First-principles data

When substitutional C on the P site (site 2 of 4) in ordered Ga0.25Al0.75P (Cc) (with 12.5% carbon) is calculated with DFT-LDA, the calculated largest spacing between adjacent energy levels near the Fermi level is 1.170 eV and the calculated energy gap between occupied and unoccupied states is 0.000 eV.

When neutral antisite P on the As sublattice (site 3 of 3) in Ca2Be4As3P (P1) (pure-element reservoirs, 50-atom supercell) is calculated with PET-MAD-S 1.6 (machine-learned potential), the energy of formation is -0.25 eV.

When a freestanding sheet of Bi2Sb2Se3Te3 (Pm) (2 ML) is calculated with PBE+D3(BJ), the average nearest-neighbor distance is 2.908 Å, the thickness between the outermost atoms is 17.54 Å and the mean interlayer distance is 9.890 Å.

When In4Te2SeS (Cm) is calculated with rev-vdW-DF2, the mean atomic volume is 32.2 Å^3/atom.

When a freestanding sheet of HfZr2Se6 (P-31m) (1 ML) is calculated with r²SCAN+rVV10, the calculated minimum direct band gap is 1.494 eV.

We ran GGA-PBE on a (11-20) slab of alpha-LiAlO2 (4.2-Å-thick slab) (remark: doubtful: it includes the strain energy of another functional's geometry) and found that its specific surface energy is 2.23 J/m².

When a (110) slab of PbTe (Fm-3m) (18.1-Å-thick slab) is calculated with HSE, the electron affinity is 3.83 eV. In experiments on PbTe (Fm-3m), the electron affinity is 4.6 eV (photoemission).

We ran PBE+D3(BJ) on InGa2Al2P5 (Pm) and found that its m_h* (harmonic average over directions) is 0.287 m0.

We ran PBE+D3(BJ) on a (11-20) slab of In2GaN2As (P3m1) (3.6-Å-thick slab) and found that its IP is 5.14 eV.

We ran PBE+D3(BJ) on TiSSe (P3m1) and found that its mean atomic volume is 19.3 Å^3/atom.

We ran DFT-LDA on GeSb2Se2Te2 (R3m) (remark: doubtful: it includes the strain energy of another functional's geometry) and found that its ΔH_f is -0.17 eV/atom.

When a neutral S self-interstitial in ordered MoS0.75Se1.25 (P3m1) (pure-element reservoirs, 36-atom supercell) is calculated with DFT-LDA (remark: doubtful: it includes the strain energy of another functional's geometry), the energy of formation is 0.66 eV.

We ran GGA-PBEsol on MoW2O9 (P-3m1) and found that its ω_max(Γ) of the simulation cell is 1033 1/cm.

When neutral O in an interstitial position in ZrN (P63/mmc) (36-atom supercell) is calculated with GGA-PBE, the max. displacement of host atoms is 0.279 Å.

We ran GGA-PBE on the neutral Se vacancy (6-fold site) in a sheet of ordered Sc2Se1.5Te1.5 (20-atom supercell) and found that its thickness between the outermost atoms is 6.889 Å, its average displacement of first-nearest-neighbor atoms away from the defect site is 0.046 Å and its max. displacement of host atoms is 0.067 Å.

When a (11-20) slab of Y3C2Br (P-3m1) (5.4-Å-thick slab) is calculated with GGA-PBE (remark: doubtful: it includes the strain energy of another functional's geometry), the specific surface energy is 1.54 J/m².

We ran r²SCAN on GaAl6P7 (Cm) and found that its a is 16.87 Å, its unit-cell parameter b is 3.874 Å and its unit-cell parameter c is 9.482 Å.

When MoSeTe (P63mc) is calculated with GGA-PBE, the effective mass of electrons is 0.49 m0.

When substitutional Sb on the W site in NbWS3Se (P3m1) (1 out of 4) is calculated with PBE+D3(BJ), the ΔE_sub is 4.29 eV.

When a (110) slab of cubic diamond (C) (film thickness: 3.8 Å, termination: H) is calculated with GGA-PBEsol, the calculated minimum direct band gap is 2.797 eV. Experimentally, bulk C (diamond, Fd-3m) has a smallest direct gap of 7.02 eV (single crystal, 295 K, type IIb, optical).

We ran GGA-PBE on a (110) slab of ordered W0.5Mo0.5Si2 (Cmme) (3.9-Å-thick slab) and found that its specific surface energy is 2.44 J/m².

When Sb substituting for Ge (site 4 of 4) in Pt2GeSi (Pm) (1 in 8) is calculated with r²SCAN, the DOS near E_F (about ±0.4 eV) is 0.279 states/eV per atom.

When a (100) slab of ordered PdGe0.5Si0.5 (Pmn21) (6.9-Å-thick slab) is calculated with rev-vdW-DF2, the E_vac − E_F is 4.70 eV.

When substitutional P on the O site (3-fold site) in ferroelectric orthorhombic HfO2 (1 out of 16) is calculated with GGA-PBE (remark: doubtful), the ΔE_sub is 7.88 eV.

When a (001) slab of orthorhombic IrSi (12.6-Å-thick slab) is calculated with WC (remark: doubtful: it includes the strain energy of another functional's geometry), the specific surface energy is 2.45 J/m².

We ran GW (G₀W₀@PBE) on Na2TaNbS6 (R3) and found that its calculated bandgap energy is 1.63 eV.

When a neutral N vacancy (site 3 of 3) in HfZrTiN3 (Imm2) (30-atom cell) is calculated with GGA-PBE, the DOS near E_F (about ±0.4 eV) is 0.399 states/eV per atom.

When a (10-10) slab of WN (P63/mmc) (4.9-Å-thick slab) is calculated with GGA-PBEsol, the specific surface energy is 1.46 J/m².

We ran GGA-PBE on a (010) slab of HfZr2CN2 (Imm2) (4.6-Å-thick slab) and found that its E_vac − E_F is 2.48 eV.

We ran GGA-PBEsol on a film with its surfaces parallel to the (0001) planes of Mg3Sn (t ≈ 13 Å, outermost Mg atoms replaced with In) (remark: doubtful) and found that its DOS near E_F (about ±0.2 eV) is 0.452 states/eV per atom.

We ran GGA-PBEsol on substitutional Pb on the Ti site (site 2 of 2) in CaTi2S4 (P2/m) (with 12.5% lead) and found that its a is 6.027 Å, its unit-cell parameter b is 3.604 Å, its unit-cell parameter c is 6.743 Å, its mean distance between the dopant and its 6 nearest neighbours is 2.761 Å and its lattice volume change on a per-atom basis is 3.677 %.

We ran GGA-PBEsol on BaReO3 (Pm-3m) and found that its DOS near E_F (about ±0.4 eV) is 0.570 states/eV per atom.